Pd3Cd3Sb2 [Pm], +3% biaxial strain in the (010) plane by revPBE (remark: doubtful: it includes the strain energy of another functional's geometry) → E(ε) − E(0) -5.824 meV/atom
rock-salt manganese sulfide, on the lattice of MgS by GGA-PBEsol → mean density of states in a window of roughly ±0.2 eV centred on E_F 0.467 states/eV per atom, mean carrier speed at the Fermi energy 4.915 10⁵ m/s, spin polarization P close to the Fermi level 11.19 %, maximum site-projected spin moment 4.273 μ_B [observed: unstrained MnS (α, Fm-3m): ordered moment 5 μB (for Mn, 4.2 K)]
Zr3Si5Ge8 [Pmm2] by r²SCAN → mean density of states in a window of roughly ±0.4 eV centred on E_F 0.469 states/eV per atom
K2GeAs2 [Ibam], +3% biaxial strain in the (001) plane by GGA-PBE → harmonic average of the effective mass of holes over crystal directions 1.018 m₀
ordered LiTa0.5Nb0.5O3 [R-3], +1.6% biaxial strain in the (0001) plane, other dimensions held by TPSS → harmonic average of the effective mass of holes over crystal directions 1.819 m₀
ordered Ge0.5Si0.5O2 [Cmmm], +1% biaxial strain in the (001) plane by HSE03 → calculated E_gap 4.5 eV
PtMoTe4 [P-6m2], -2% biaxial strain in the (0001) plane by rev-vdW-DF2 → mean density of states in a window of roughly ±0.2 eV centred on E_F 0.402 states/eV per atom, avg. in-plane stress (+ = tension) -1.282 GPa
WTe2, sheet, -1.6% uniaxial strain in its plane, at right angles to a shortest lattice vector by RPBE → calculated smallest direct gap 1.317 eV
TaMo3N4 [P2/m], +0.75% uniaxial strain along [001] by revTPSS → mean density of states in a window of roughly ±0.2 eV centred on E_F 0.487 states/eV per atom
Cd3S2Se [P3m1], +1.5% biaxial strain in the (0001) plane by DFT-LDA → calculated smallest direct gap 0.442 eV
ordered Na0.4Li0.6F [I4/mmm], +1.5% biaxial strain in the (001) plane by GGA-PBEsol (remark: doubtful) → harmonic average of the effective mass of holes over crystal directions 3.351 m₀
LaCu2 [P6/mmm], -0.5% biaxial strain in the (11-20) plane by GGA-PBEsol → volume 20 Å³ per atom [observed: unstrained LaCu2 (P6/mmm): volume 20.76 Å³/atom (diffraction)]
Au2PdSn3 [R-3c] by SevenNet-0 (machine-learned potential) → volume 23 Å³ per atom
CoNiSi4 [P4/mmm], +1.5% uniaxial strain along [100] by SevenNet-0 (machine-learned potential) → E(ε) − E(0) 0.614 meV/atom, uniaxial tensile stress (negative in compression) 1.031 GPa
Mo4SSe7 [Pm] by PBE+D3(BJ) → minimum first-shell distance around Se 2.520 Å, maximum distance from Se to its first-shell neighbors 2.532 Å
copper(I) chloride (CuCl) [F-43m], on the lattice of CuBr by GFN1-xTB (tight binding) (remark: doubtful) → harmonic average of the effective mass of holes over crystal directions 3.936 m₀ [observed: unstrained CuCl (F-43m): hole mass 1.8 m_e (single crystal)]